optB88-vdW predicts that RhIrV3 (Cmcm, no. 63) has a computed VBM–CBM gap of 0.00 eV.

Stillinger-Weber (force field) predicts that Hg5Se4Te (R3m, no. 160) ((0001) biaxial strain, ε = +3%) has a cell volume per atom of 30.1 Å^3/atom.

HSE06 gives Cd2Zn2HgSTe4 (P1, no. 1) a unit cell dimension a of 6.253 Å, a length of lattice vector b of 7.592 Å, a unit-cell parameter c of 7.698 Å, a D_calc of 5.997 g/cm3 and a mean nearest-neighbour (NN) spacing of 2.582 Å.

HSE06+D3(BJ) predicts that C5H4N2Se2 (P2_1/m, no. 11) ((010) biaxial strain, ε = +1%) has a cell volume per atom of 11.9 Å^3/atom.

HSE06+BSE predicts that SnPbO3 (C2/m, no. 12) has a ground-state direct-exciton binding energy of 0.419 eV and a n(589 nm) with excitonic effects of 2.476.

r2SCAN gives Al4CuCoTi2 (R-3m, no. 166) ((11-20) biaxial strain, ε = -0.5%) a near-Fermi-level density of states (DOS, window half-width ≈ 0.2 eV) of 0.740 states/eV per atom, an E_strain of 0.272 meV/atom and a mean in-plane stress σ∥ (positive = tensile) of -0.661 GPa.

PBEsol gives Mg3Zr2Hf (I4/mmm, no. 139) ((110) biaxial strain, ε = -3%) a computed VBM–CBM gap of 0.00 eV.

PET-MAD-S 1.6 (machine-learned potential) gives Zn3Hg3SSe5 (P3m1, no. 156) (in the unit cell of Hg3Cd3SSe5) a K0 of 31 GPa.

EAM (force field) gives Mo4Co2Ta3 (P-3m1, no. 164) a cell volume per atom of 15.5 Å^3/atom.

r2SCAN+D3(BJ) gives AsOFCl2 (P2_1/c, no. 14) a unit cell dimension a of 9.537 Å, a length of lattice vector b of 5.648 Å, a unit-cell parameter c of 9.280 Å, a D_calc of 2.696 g/cm3, a mean nearest-neighbour (NN) spacing of 1.831 Å and a lattice parameter β (conventional cell) of 117.0 degrees.

mTASK gives Ag2PbBaTe2F2 (P4mm, no. 99) (remark: doubtful) a directionally averaged hole effective mass (harmonic mean) of 1.579 mₑ.

PBEsol predicts that Rh4AlHf5 (P4/mmm, no. 123) has a cell volume per atom of 17.1 Å^3/atom.

PET-OMat-S (machine-learned potential) predicts that orthorhombic WB (uniaxially strained by +1.6% along [010]) has an E_strain of 2.419 meV/atom and a uniaxial stress (+ tensile, − compressive) of 4.521 GPa.

LDA gives MgPbZn2Se4 (I-42m) a computed VBM–CBM gap of 0.94 eV.

PET-OMat-S (machine-learned potential) gives Ni3CoCa2 (C2/m, no. 12) an E_form of -0.09 eV atom⁻¹.

r2SCAN+rVV10+SOC gives Pt3SnZrSe10 (P3m1, no. 156) (remark: doubtful: it includes the strain energy of another functional's geometry) an E_form of -0.66 eV atom⁻¹.

optB88-vdW gives TiTa2Si3C6 (P3m1, no. 156) (+3% (11-20) biaxial strain, out-of-plane dimension fixed) (remark: doubtful: the average over energy may be far from the value at the Fermi level itself, and can even change the other way) a near-Fermi-level density of states (DOS, window half-width ≈ 0.4 eV) of 0.314 states/eV per atom.

r2SCAN gives CuEu (P6_3/mmc, no. 194) a K0 of 28 GPa.

r2SCAN+rVV10 gives 2H-PbI2 a D_calc of 5.988 g/cm3, a mean nearest-neighbour (NN) spacing of 3.241 Å, a unit cell dimension a of 4.569 Å, a unit-cell parameter c of 7.071 Å and an average distance from the Pb site to its 6 nearest neighbors of 3.241 Å. When it is measured, the density is 6160 kg/m³ (hexagonal, 298 K) and a = 4.558, c = 6.986 Å (2H).

WC predicts that TcZnPb2O6 (I4/m, no. 87) (remark: doubtful: it includes the strain energy of another functional's geometry) has an E_form of -1.41 eV atom⁻¹.

HSE06+D3 gives C5H4N2O3Se2 (P-1, no. 2) a unit cell dimension a of 5.982 Å, a length of lattice vector b of 7.538 Å, a unit-cell parameter c of 9.433 Å, a D_calc of 2.561 g/cm3 and a mean nearest-neighbour (NN) spacing of 1.248 Å.

HSE06 gives TiMgN2 (I4_1/amd, no. 141) a cell volume per atom of 9.6 Å^3/atom.

PBEsol predicts that YIn2AlAs4 (I4/mmm) has a near-Fermi-level density of states (DOS, window half-width ≈ 0.2 eV) of 0.386 states/eV per atom.

r2SCAN predicts that Pr2O2Te (P-3m1) (remark: doubtful: the cell isn't fully relaxed) has a near-Fermi-level density of states (DOS, window half-width ≈ 0.2 eV) of 1.661 states/eV per atom, a degree of spin polarisation around EF of 99.95 % and a largest single-site spin moment (m_max) of 1.910 μB.

SevenNet-l3i5 (machine-learned potential) predicts that CoPd2Mn (I4/mmm, no. 139) has an E_form of -0.09 eV atom⁻¹.

r2SCAN gives RhNiHf2 (P4/mmm, no. 123) (remark: doubtful) an avg. Fermi velocity vF of 4.446 10⁵ m/s.

PBEsol+DMFT gives Ni4IrW (F-43m, no. 216) a max. long-lived d moment (PM state) of 0.142 μB, a maximum instantaneous local moment of a d shell of 1.040 μB and a quasiparticle mass enhancement of 1.525.

optB88-vdW predicts that CaCd3O4 (Cmmm, no. 65) ((001) biaxial strain, ε = +1%) has a computed VBM–CBM gap of 0.22 eV.

HISS gives C24H12 (P21/c) (at 3 GPa) a computed VBM–CBM gap of 2.85 eV. Measurements on C24H12 (P21/c) find an optical gap of 2.8 eV (film, 100 nm, electron energy-loss spectroscopy).

r2SCAN predicts that PbGaEu (P6_3/mmc, no. 194) (remark: doubtful: it includes the strain energy of another functional's geometry) has an E_form of -0.60 eV atom⁻¹.

rVV10 gives SnFI (Pnma) a computed VBM–CBM gap of 2.11 eV.

BEEF-vdW predicts that GaAl4Pt (P4/mmm, no. 123) has an E_form of -0.42 eV atom⁻¹.